Calculated properties

We ran PBEsol on tetragonal Li2SnGeS4 [I-42m] and found that its average volume per atom is 19.7 A^3/atom. When tetragonal BeHgS2 [P-4m2] (uniaxial strain ε = -2.25% along [001]) is calculated with r2SCAN, the average volume per atom is 19.5 A^3/atom. When orthorhombic Na3PS4 [Pmn2_1] is calculated with PET-MAD-S 1.6 (machine-learned potential), the average volume per atom is 25.7 A^3/atom. Measurements on Na3PS4 (P-421c) find a volume of 21.44 Å³/atom (300 K, diffraction). We ran PBEsol on Mg3ZnSi2O8 [R-3m] (remark: doubtful) and found that its direction-averaged hole mass m_h (harmonic mean) is 1.372 m₀. We ran HSE06+D3(BJ) on monoclinic Hf2ZrS2Se4 [C2/m] (biaxial ε_∥ = -2%, (001) plane) (remark: without LO-TO splitting) and found that its highest Γ-point phonon frequency is 328 cm-1. When monoclinic Bi2Si2O7 [C2/m] (P = 6 GPa) is calculated with r2SCAN, the longest O bond length in the first coordination shell is 1.648 Å and the volumetric strain is -6.924 %. We ran DD-RSH-CAM on r-BN [R3m] (biaxial ε_∥ = +1.5%, (0001) plane) and found that its computed lowest direct band-gap energy E_dir is 7.152 eV. When BN (hexagonal (h-BN), P63/mmc) is measured, the smallest direct gap is 6.4 eV (film, 300 K, photocurrent spectroscopy). We ran r2SCAN on orthorhombic Ga2BiSbO8 [Immm] (cell parameters taken from Al2BiSbO8) and found that its average nearest-neighbor distance is 1.951 Å and its Ga-site bond length averaged over the 6 nearest neighbours is 1.954 Å. When tetragonal CsAgC2 [P4_2/mmc] is calculated with r2SCAN+D3(BJ), the static k value is 5.8. We ran PET-MAD-S 1.6 (machine-learned potential) on tetragonal LaNi2As2 [I4/mmm] and found that its average volume per atom is 17.3 A^3/atom. When tetragonal ordered Mg0.2Cd0.8Se [I-4] is calculated with PBEsol, the average volume per atom is 27.7 A^3/atom. When cubic HfNbCr4 [F-43m] is calculated with LDA, the mean density of states in a window of roughly ±0.2 eV centred on E_F is 0.646 states/eV per atom. When tetragonal Sc2RuPd [P4/mmm] is calculated with r2SCAN, the average volume per atom is 17.0 A^3/atom. When orthorhombic Ga2Te5 [Cmc2_1] is calculated with PET-OMat-S+D3(BJ) (machine-learned potential), the formation energy per atom is -0.21 eV/atom. When tetragonal Al3P2As [I-4m2] is calculated with PBEsol (remark: without LO-TO splitting), the highest Γ-point phonon frequency is 437 cm-1. We ran vdW-DF on cubic TiRhP [F-43m] and found that its average electron effective mass is 0.63 m₀. When orthorhombic CdBe2S2Se [Imm2] (uniaxial strain ε = +0.8% along [100]) is calculated with r2SCAN, the strain energy per atom is 0.399 meV atom⁻¹ and the uniaxial stress (+ tensile, − compressive) is 0.864 GPa. When ScInAlN3 [P3m1] (-1% biaxial strain in the (0001) plane) is calculated with WC, the computed VBM–CBM gap is 1.53 eV. We ran PBEsol+DMFT on cubic CrGe4 [Im-3m] and found that its computed VBM–CBM gap is 0.00 eV. When cubic ScPdAuSn [F-43m] (cell parameters taken from ScPdCuSn) is calculated with r2SCAN, the mean density of states in a window of roughly ±0.2 eV centred on E_F is 0.356 states/eV per atom, the Fermi-surface average of v_F is 6.721 10⁵ m/s, the orientationally averaged unscreened plasma frequency is 5.191 eV and the direction-averaged resistivity scaling figure of merit (ρ_0λ) is 13.17 10⁻¹⁶ Ω m². We ran HSE06 on rhombohedral PbSnSe2 [R3m] and found that its average volume per atom is 29.7 A^3/atom. When monoclinic HfTi4Mn [C2/m] (biaxial ε_∥ = -1.2%, (001) plane) is calculated with MACE-MPA-0 (machine-learned potential), the average volume per atom is 16.4 A^3/atom. We ran LDA on Pb2IrBiO6 [R-3] and found that its mean density of states in a window of roughly ±0.2 eV centred on E_F is 0.502 states/eV per atom. We ran PBEsol on rhombohedral Y2In2GaN5 [R-3m] (biaxial ε_∥ = -1.5%, (10-10) plane) and found that its average volume per atom is 12.4 A^3/atom.